Simulation summary

| crystal | space group | case | functional | remark | result | experiment |
|---|---|---|---|---|---|---|
| trigonal Hf4ZrNbN6 | P3m1 | - | DFT (PBE) | - | D(E) averaged from about 0.4 eV below to about 0.4 eV above EF 0.329 states/eV per atom | - |
| Nb5Ge3 | I4/mcm | - | DFT (PBEsol) | - | D(E) averaged from about 0.4 eV below to about 0.4 eV above EF 0.556 states/eV per atom | - |
| trigonal ZrSnS3Te | P3m1 | -0.5% (0001) biaxial strain | PBE+D3(BJ) | - | D(E) averaged from about 0.4 eV below to about 0.4 eV above EF 0.248 states/eV per atom; elastic strain energy 0.546 meV per atom; average in-plane stress (tensile positive) -0.517 GPa | - |
| trigonal AuCu5Sn6 | P-3m1 | at 4 gigapascals | optB88-vdW | - | D(E) averaged from about 0.4 eV below to about 0.4 eV above EF 0.315 states/eV per atom | - |
| monoclinic Mg2HgIn2Pb | Pm | -1% (010) biaxial strain | DFT (PBE) | - | D(E) averaged from about 0.4 eV below to about 0.4 eV above EF 0.395 states/eV per atom | - |
| cubic MnGa4 | Im-3m | - | rVV10 | doubtful | D(E) averaged from about 0.4 eV below to about 0.4 eV above EF 0.370 states/eV per atom | - |
| orthorhombic Ru5Co3Al8 | Pmmm | sheared by +3.38% between the [010] and [001] axes | DFT (PBEsol) | - | D(E) averaged from about 0.4 eV below to about 0.4 eV above EF 0.613 states/eV per atom; elastic strain energy 5.925 meV per atom; σ_shear 4.527 GPa | - |
| L12 MnZn3 | Pm-3m | alternating spin-up and spin-down (111) planes | RPBE | - | D(E) averaged from about 0.4 eV below to about 0.4 eV above EF 0.678 states/eV per atom; largest single-site spin moment (m_max) 2.791 μ_B | MnZn3 (α): ordered moment = 2.5 μB (for Mn, neutron diffraction) |
| monoclinic Ni8Ge3Si5 | Pm | -2.25% (001) biaxial strain | DFT (PBE) | - | D(E) averaged from about 0.4 eV below to about 0.4 eV above EF 0.302 states/eV per atom | - |
| trigonal HfTa5C6 | P-3m1 | - | revTPSS | - | D(E) averaged from about 0.4 eV below to about 0.4 eV above EF 0.289 states/eV per atom | - |
| orthorhombic InAgO | Cmme | at 15 gigapascals | PW91 | - | D(E) averaged from about 0.4 eV below to about 0.4 eV above EF 0.153 states/eV per atom | - |
| trigonal Pb2CGe | P3m1 | - | revPBE | - | D(E) averaged from about 0.4 eV below to about 0.4 eV above EF 0.356 states/eV per atom | - |
| B2 MnAu | Pm-3m | +3% (111) biaxial strain | r2SCAN meta-GGA | - | D(E) averaged from about 0.4 eV below to about 0.4 eV above EF 0.432 states/eV per atom; largest single-site spin moment (m_max) 4.240 μ_B | unstrained MnAu (phase not stated): ordered moment = 4.6 μB (for Mn, neutron diffraction) |
| monoclinic HfNbSn2S8 | Cm | - | vdW-DF-cx | - | D(E) averaged from about 0.4 eV below to about 0.4 eV above EF 0.226 states/eV per atom | - |
| tetragonal Fe9PtNi2 | P4/mmm | at 15 gigapascals | DFT (PBEsol) | - | D(E) averaged from about 0.4 eV below to about 0.4 eV above EF 1.148 states/eV per atom; spin polarization ratio near the Fermi energy -30.65 %; largest single-site spin moment (m_max) 2.530 μ_B | - |
| trigonal VTa5C6 | P-3m1 | - | DFT (PBEsol) | - | D(E) averaged from about 0.4 eV below to about 0.4 eV above EF 0.352 states/eV per atom | - |
| HfNbTi2O8 | Cmmm | - | DFT (PBEsol) | doubtful | D(E) averaged from about 0.4 eV below to about 0.4 eV above EF 0.348 states/eV per atom; spin polarization ratio near the Fermi energy 35.37 % | - |
| HfWVC3 | P-3m1 | P-3m1 order with 0% unlike pairs | DFT (PBE) | - | D(E) averaged from about 0.4 eV below to about 0.4 eV above EF 0.439 states/eV per atom; E − E(P3m1 ordering) 19.30 meV per atom | - |
| monoclinic TaNb5N6 | Cm | ε_biax = +3% in the (001) plane, all other strains zero | DFT (PBEsol) | - | D(E) averaged from about 0.4 eV below to about 0.4 eV above EF 0.225 states/eV per atom | - |
| monoclinic Pt3IrSi4 | Cm | -1.5% strain along [001], no Poisson relaxation | r2SCAN meta-GGA | - | D(E) averaged from about 0.4 eV below to about 0.4 eV above EF 0.207 states/eV per atom; elastic strain energy 3.675 meV per atom; uniaxial stress (tension positive) -5.388 GPa | - |
| monoclinic Sr3Pt2O7 | C2/m | - | DFT (PBE) | - | D(E) averaged from about 0.4 eV below to about 0.4 eV above EF 0.203 states/eV per atom | - |
| FeGeSSe | Pmc21 | - | DFT (PBEsol) | not the ground state | D(E) averaged from about 0.4 eV below to about 0.4 eV above EF 0.869 states/eV per atom; spin polarization ratio near the Fermi energy -63.81 %; largest single-site spin moment (m_max) 3.181 μ_B | - |
| Hf4AlN3 | P63/mmc | - | r2SCAN meta-GGA | - | D(E) averaged from about 0.4 eV below to about 0.4 eV above EF 0.229 states/eV per atom | - |
| monoclinic Pd4SiGe3 | P21/m | at 3 gigapascals | DFT (PBEsol) | - | D(E) averaged from about 0.4 eV below to about 0.4 eV above EF 0.271 states/eV per atom | - |
| monoclinic CoNi7Si3Ge | Pm | [001] axis strained uniaxially by -1.2% | DFT (PBEsol) | - | D(E) averaged from about 0.4 eV below to about 0.4 eV above EF 0.437 states/eV per atom; elastic strain energy 1.194 meV per atom; uniaxial stress (tension positive) -2.997 GPa | - |
| monoclinic Zr6GaAl5 | C2/m | - | r2SCAN meta-GGA | - | D(E) averaged from about 0.4 eV below to about 0.4 eV above EF 0.646 states/eV per atom | - |
| C14 Laves phase TiFe2 | P63/mmc | +1% (11-20) biaxial strain | DFT (PBEsol) | - | D(E) averaged from about 0.4 eV below to about 0.4 eV above EF 1.306 states/eV per atom; spin polarization ratio near the Fermi energy -9.02 %; largest single-site spin moment (m_max) 0.949 μ_B; elastic strain energy 2.252 meV per atom; average in-plane stress (tensile positive) 3.361 GPa | TiFe2 (P63/mmc): ordered moment = 1.4 μB (for Fe, the largest, on the 6h site, at 4 K) |
| orthorhombic LiLaVAs2 | Pmmm | nonmagnetic calculation | DFT (PBEsol) | - | D(E) averaged from about 0.4 eV below to about 0.4 eV above EF 0.906 states/eV per atom; energy relative to the solution obtained from ferromagnetic initial spins 207.3 meV per V atom | - |
| rhombohedral Ti6NbN7 | R-3m | at 9 gigapascals | DFT (PBE) | - | D(E) averaged from about 0.4 eV below to about 0.4 eV above EF 0.416 states/eV per atom | - |
| trigonal Nb4CS3 | P3m1 | - | DFT-LDA | - | D(E) averaged from about 0.4 eV below to about 0.4 eV above EF 0.628 states/eV per atom | - |
| Fe2OF3 | Cmcm | - | DFT (PBE) | not the ground state; doubtful | D(E) averaged from about 0.4 eV below to about 0.4 eV above EF 0.685 states/eV per atom; spin polarization ratio near the Fermi energy -82.33 % | - |
| monoclinic TiTaSi4 | P21/m | ordered P21/m structure with 67% unlike-atom pairs | DFT (PBE) | - | D(E) averaged from about 0.4 eV below to about 0.4 eV above EF 0.401 states/eV per atom | - |